Simulation summary

GeSi2O6 [C2, no. 5], under biaxial strain of -4.5% in the (001) plane; PBEsol (remark: doubtful); hole mass (harmonic mean over directions) 2.411 m_e
MnTe [Fm-3m, no. 225], ferromagnetic configuration; PBEsol; formation energy 0.1 eV/atom; vs expt.: MnTe (hexagonal, P63/mmc): formation enthalpy -109.2 kJ/mol (298 K)
CaIn2 [P63/mmc], -2.4% biaxial strain in the (0001) plane; r2SCAN; density of states within about 0.2 eV of the Fermi level 0.113 states/eV per atom; mean in-plane stress, positive in tension -3.441 GPa
LaScIn2O6 [R32, no. 155]; PBEsol; volume 13 Å³/atom
Y2O3 [R-3c, no. 167], under biaxial strain of +0.75% in the (0001) plane; PET-OMAD-S (machine-learned potential); volume 14 Å³/atom; vs expt.: unstrained Y2O3 (Ia-3): volume 14.90 Å³/atom (295 K, diffraction)
CrMnO4 [Cmmm, no. 65]; r2SCAN; net magnetic moment 0.2 μB/atom; vs expt.: Mn0.5Cr0.5O2 (alloy, orthorhombically distorted rutile, CaCl2 type, Pnnm): saturation moment per atom 0.107 μB
SnCdSeTe [P4mm]; LDA; shear modulus (Hill average) 18.44 GPa; Young's modulus (Hill average) 49.35 GPa; Poisson's ratio (Hill average) 0.338; longitudinal speed of sound in a polycrystal 3.305 km/s; transverse speed of sound in a polycrystal 1.635 km/s; elastic Debye temperature 183.7 K
cubic CsCdCl3 [Pm-3m, no. 221]; SevenNet-0 (machine-learned potential); shear modulus (Hill average) 12.12 GPa; Young's modulus (Hill average) 32.19 GPa; elastic constant C11 51.28 GPa; elastic constant C12 21.09 GPa; elastic constant C44 10.46 GPa; Poisson's ratio (Hill average) 0.328
ZrGe3O8 [P2/m, no. 10]; LDA; formation energy -2.5 eV/atom
pseudocubic CdIn2Se4, under biaxial strain of +1% in the (001) plane; r2SCAN; lattice constant a 5.894 Å; lattice constant c 5.961 Å; density 5.275 g/cm³; mean distance to the nearest neighbour 2.625 Å; shortest distance from Cd to its first shell of neighbours 2.663 Å; longest distance from Cd to its first shell of neighbours 2.663 Å; vs expt.: unstrained CdIn2Se4 (P-42m): a = 5.823 Å (298 K, a = c); unstrained CdIn2Se4 (tetragonal pseudocubic, P-42m): density 5.54 g/cm³
NaBS2 [Pmc21]; PBE; volume 22 Å³/atom; vs expt.: NaBS2 (R-3c): volume 20.65 Å³/atom (diffraction)
TiFePdSi2 [I-4m2]; PET-OMat-S (machine-learned potential); volume 14 Å³/atom
LiCuAl2 [Fm-3m, no. 225]; PBEsol (remark: without LO-TO splitting); highest zone-center phonon frequency 430 cm-1
HfTi3MoN5 [R3m, no. 160]; SevenNet-l3i5 (machine-learned potential) (remark: without LO-TO splitting); highest zone-center phonon frequency 576 cm-1
NaCl-type ZnS; TPSS; density of states within about 0.2 eV of the Fermi level 0.048 states/eV per atom
InGaAl2N4 [P3m1, no. 156]; GW (G₀W₀@PBE); computed band gap 2.1 eV
SrPbHf2O6 [Pmm2, no. 25], under biaxial strain of -3% in the (001) plane; PBE; longest distance from Sr to its first shell of neighbours 3.354 Å; strain normal to the (001) plane 4.394 %
Hg4SSe3 [Cm, no. 8]; Stillinger-Weber (force field) (remark: without LO-TO splitting); highest zone-center phonon frequency 331 cm-1
VNbO4 [Cmmm, no. 65], under biaxial strain of +2.4% in the (001) plane; PBEsol; lattice constant a 6.726 Å; lattice constant b 6.820 Å; lattice constant c 2.895 Å; density 5.199 g/cm³; mean distance to the nearest neighbour 1.988 Å; shortest distance from Nb to its first shell of neighbours 2.012 Å
Co4MgGe [P-6m2, no. 187], pressure: 10 GPa; MACE-MPA-0 (machine-learned potential); volume 12 Å³/atom
AlGa3P4 [P-43m], +1.2% biaxial strain in the (001) plane; PBEsol; hole mass (harmonic mean over directions) 0.236 m_e; energy relative to the unstrained cell 2.296 meV/atom; mean in-plane stress, positive in tension 1.594 GPa
Ta2O5 [Pbam]; r2SCAN (remark: doubtful: it includes the strain energy of another functional's geometry); formation energy -3.0 eV/atom; vs expt.: Ta2O5 (phase not stated): formation enthalpy -489 kcal/mol (298 K)
TiVP2 [Imm2, no. 44], under biaxial strain of +0.8% in the (010) plane; PBE; density of states within about 0.2 eV of the Fermi level 0.896 states/eV per atom; mean Fermi velocity 1.823 10⁵ m/s; spin polarisation near the Fermi level -20.92 %; largest spin moment on one atom 0.192 μB; energy relative to the unstrained cell 0.902 meV/atom; mean in-plane stress, positive in tension 1.695 GPa
SrPbSn2O6 [Amm2, no. 38]; LAK; mean electron effective mass 0.27 m_e